Simulation summary

Compound, Symmetry, System, Theory, Result, measured
Cs2MgGeS4, I-42m, -, PBEsol, calculated minimum vertical band gap 2.758 eV, -
H4FeO2Cl2, C2/m, +3% uniaxial strain along [001], r²SCAN, magnetic moment per atom 0.44 μB/atom, "unstrained H4FeO2Cl2 (C2/m): saturation moment per atom = 0.4722 μB (in a saturating field, 4 K, static-field magnetization)"